Simulation summary

Task: estimate the PBEsol result for Sc2GaN3 (#47).
Answer: B_0 211 GPa

Q: What does r²SCAN give for V2CO (#141)?
A: The formation enthalpy is -1.25 eV atom⁻¹.

Task: estimate the SCAN result for AuCuZnAl (#99).
Answer: density of electronic states g(E) within roughly 0.2 eV on either side of the Fermi level 0.220 states/eV per atom and average band velocity magnitude at E_F 10.74 10⁵ m/s

When Cd2ZnSe3 (alloy, P63mc) is measured, the band gap is 1.99 eV (295 K, photoluminescence).
Q: What does r2SCAN0 give for Cd2ZnSe3 (#119)?
A: The calculated E_g (direct) is 2.599 eV.